DFT results

[r²SCAN] tetragonal CuPZr4 (P4/mcc): DOS near E_F (about ±0.4 eV) = 0.841 states/eV per atom
[PBEsol] orthorhombic AgCuNb10 (Cmmm), 1/1 superlattice: atomic volume = 16.9 Å3/atom
[PBEsol] monoclinic CdMg2SSe3Zn (Cm), 1/1 superlattice: effective mass of electrons = 0.14 m_0
[PBEsol] cubic Ga4LaMg (F-43m): atomic volume = 20.1 Å3/atom
[PET-OMAD-S (machine-learned potential)] hcp elemental tin (P6_3/mmc): atomic volume = 26.3 Å3/atom; vs experiment: Sn (I41/amd): volume = 27.05 Å³/atom (diffraction)
[r²SCAN] Co4Fe (R-3m): theoretical band gap E_g = 0.00 eV
[MACE-MPA-0 (machine-learned potential)] tetragonal ErIrSi3 (I4mm): E_f = -0.76 eV per atom
[mBEEF] tetragonal Mn2Ta4VW (P4/mmm), 1/1 superlattice: DOS near E_F (about ±0.4 eV) = 0.718 states/eV per atom
[PET-MAD-S 1.6 (machine-learned potential)] Ge4SPoTe2 (Fmm2): E_f = 0.00 eV per atom
[evGW0@r2SCAN] Ba2CPNIBr (Cm), 1 + 1 superlattice: median optical transition energy E_med = 8.688 eV
[PBEsol+DMFT] Cr2Ru2Fe2InGa (P-4m2), 1 + 1 superlattice: long-time d-shell moment in the paramagnet (maximum over sites) = 2.112 μB, maximum instantaneous local moment of a d shell = 2.778 μB
[r²SCAN] MgSc2O (R-3m): lattice constant a = 3.229 angstrom, c = 22.92 angstrom, calculated density = 3.135 g cm⁻³, average distance from each atom to its closest neighbor = 2.468 angstrom, average distance from Mg to its 12 nearest neighbors = 3.219 angstrom